Computed values

tetragonal CaYSe₂ (P4/mmm) | DFT-HSE06 (remark: doubtful: it includes the strain energy of another functional's geometry) | enthalpy of formation -2.1 eV/atom
rhombohedral Ti₃Co₄Ag (R-3m), with the lattice vectors of Ti₃Co₄Cu | DFT-PBEsol | K0 246 GPa
cubic VMo₃ (Fm-3m) | HISS | average DOS within approximately ±0.2 eV of the Fermi level 0.362 states/eV per atom | average vF 8.518 10⁵ m/s
monoclinic C₆H₁₂ (P2₁/c) | HSE06+D3 | cell parameter a 5.269 angstrom | unit cell dimension b 11.00 angstrom | cell length c 10.20 angstrom | calculated density 1.024 g/cm^3 | mean nearest-neighbor separation 1.093 angstrom | conventional unit-cell parameter β 112.6 °; vs experiment: a = 5.393 Å (single crystal, 110 K, single-crystal X-ray diffraction, on the paper's own axes)